Computed values

[PBEsol] Ga2S2Te (space group Cc, monoclinic), +1.5% uniaxial strain along [100]: mean atomic volume = 25.4 Å³ per atom
[N12] alpha-La2S3: mean atomic volume = 24.1 Å³ per atom; vs measured: volume 25.78 Å³/atom (diffraction)
[PBEsol] HfNb3N4 (space group I4/mmm, tetragonal): mean atomic volume = 10.7 Å³ per atom
[rev-vdW-DF2] AlSiSe (space group R-3m, rhombohedral): mean atomic volume = 23.7 Å³ per atom
[HSE06] CuGe2As3 (space group Imm2, orthorhombic): mean atomic volume = 22.1 Å³ per atom
[r2SCAN] cubic perovskite CsHgF3 (space group Pm-3m): mean atomic volume = 19.4 Å³ per atom; vs measured: volume 19.09 Å³/atom (diffraction)
[r2SCAN] V2Pd (space group P4/nmm, tetragonal), at 6 GPa: mean atomic volume = 13.4 Å³ per atom
[MACE-MPA-0+D3(BJ) (machine-learned potential)] AsSCl (space group P21/m): mean atomic volume = 24.4 Å³ per atom
[SevenNet-l3i5 (machine-learned potential)] Ti5VAl2C4 (space group P3m1): mean atomic volume = 12.5 Å³ per atom
[MACE-MPA-0+D3(BJ) (machine-learned potential)] IF3 (space group Cmc21, orthorhombic) (remark: doubtful: it relaxed to a cell whose proportions differ from the given one's by over 8%): mean atomic volume = 18.2 Å³ per atom
[r2SCAN] YTaAl4 (space group F-43m, cubic): mean atomic volume = 17.7 Å³ per atom
[PBEsol] BeZn4SeTe4 (space group Imm2, orthorhombic), -0.75% biaxial strain in the (001) plane: mean atomic volume = 25.3 Å³ per atom
[HISS] In3AlN2P2 (space group Amm2, orthorhombic): mean atomic volume = 18.3 Å³ per atom
[SevenNet-l3i5 (machine-learned potential)] alpha-Sr2VO4: mean atomic volume = 14.0 Å³ per atom; vs measured: volume 13.22 Å³/atom (diffraction)
[PBEsol] RbPtO6Cl (space group P312, trigonal), +1% uniaxial strain along [0001]: mean atomic volume = 14.7 Å³ per atom
[PET-OMAD-S (machine-learned potential)] YScCS (space group P-6m2): mean atomic volume = 16.7 Å³ per atom
[optB86b-vdW] BaPdAgSnGe (space group Imm2, orthorhombic): mean atomic volume = 23.8 Å³ per atom
[PBEsol] MoGeP (space group P4/nmm, tetragonal): mean atomic volume = 14.8 Å³ per atom
[EAM (force field)] Pt2Cu5Ni (space group I4/mmm, tetragonal): mean atomic volume = 11.7 Å³ per atom
[PBEsol] TiWC (space group Pmn21): mean atomic volume = 12.3 Å³ per atom
[AM05] RbBeSb (space group P-6m2, hexagonal): mean atomic volume = 29.4 Å³ per atom
[GAM] Mg2GeO4 (space group Imma, orthorhombic), +2% uniaxial strain along [001]: mean atomic volume = 10.7 Å³ per atom; vs measured: unstrained Mg2GeO4 (Fd-3m): volume 10.01 Å³/atom (diffraction)
[PBEsol] CaZrO3 (space group R3c, rhombohedral): mean atomic volume = 13.1 Å³ per atom; vs measured: CaZrO3 (Pm-3m): volume 12.99 Å³/atom (diffraction)
[r2SCAN] ScIn2N3 (space group P3m1), +2% biaxial strain in the (0001) plane: mean atomic volume = 15.7 Å³ per atom
[PET-OMAD-S (machine-learned potential)] InAl3N2As2 (space group P3m1, trigonal), +1% biaxial strain in the (11-20) plane: mean atomic volume = 17.6 Å³ per atom
[PET-OMat-S (machine-learned potential)] W3MoCo2 (space group Fmm2, orthorhombic): mean atomic volume = 14.1 Å³ per atom
[LDA] Mg2NbN3 (space group C2/c): mean atomic volume = 12.1 Å³ per atom
[r2SCAN] MgPo (space group F-43m, cubic): mean atomic volume = 36.9 Å³ per atom
[optB88-vdW] Ru2PtAg (space group Pmmm, orthorhombic): mean atomic volume = 15.3 Å³ per atom
[PBEsol] B2NP (space group P-4m2, tetragonal), +3% biaxial strain in the (110) plane: mean atomic volume = 8.9 Å³ per atom
[PBEsol] MgZnSe2 (space group P3m1, trigonal), at 1.5 GPa: mean atomic volume = 23.6 Å³ per atom
[HSE06] In4AlAs5 (space group I-4m2, tetragonal): mean atomic volume = 27.3 Å³ per atom